First-principles data

Calculations on hexagonal PdBi in P63/mmc with vdW-DF-C09 yield a volume of 23 Å³ per atom. In the lab, it shows a volume of 22.04 Å³/atom (diffraction).

Calculations on orthorhombic TiMoSi2 in Pmc21 (+0.75% biaxial strain in the (100) plane) with optB88-vdW yield a density of states within about 0.2 eV of the Fermi level of 0.827 states/eV per atom.

Calculations on rhombohedral La2AlGaO6 in R-3 (at 20 GPa) with GGA-PBE yield a computed band gap of 4.3 eV.

Calculations on rhombohedral lanthanum aluminate (+1.6% uniaxial strain along [1-100]) with MACE-MPA-0 (machine-learned potential) yield a volume of 11 Å³ per atom. Experimentally, unstrained LaAlO3 (R-3c) has a volume of 10.85 Å³/atom (diffraction).

With GGA-PBEsol, we obtain for orthorhombic MnFePdNi5 in Pmm2 a computed band gap of 0.0 eV.

Calculations on a 2D sheet of GeSb2Se2Te2 with r²SCAN+SOC (remark: doubtful) yield an electron affinity of 5.8 eV.

Calculations on tetragonal LuTaO4 (lutetium tantalate) in P-4m2 with GGA-PBE (remark: doubtful) yield a lattice constant c of 5.397 Å.

Calculations on orthorhombic In2GaP3 in Imm2 with PET-MAD-S 1.6 (machine-learned potential) yield a volume of 24 Å³ per atom.

Calculations on Ti2V2Si3Ge in Pm with r²SCAN yield a formation energy of -0.5 eV per atom.

With GGA-PBEsol, we obtain for hexagonal WTaSi2 in P-6m2 a volume of 15 Å³ per atom.

Calculations on rhombohedral Ta5W2C7 in R-3m (+1% uniaxial strain along [1-100]) with PET-OMat-S (machine-learned potential) yield an energy relative to the unstrained cell of 1.519 meV/atom and a uniaxial stress, positive in tension of 4.122 GPa.

With GGA-PBEsol, we obtain for monoclinic Pd3Zn3SnGe in Pm a volume of 15 Å³ per atom.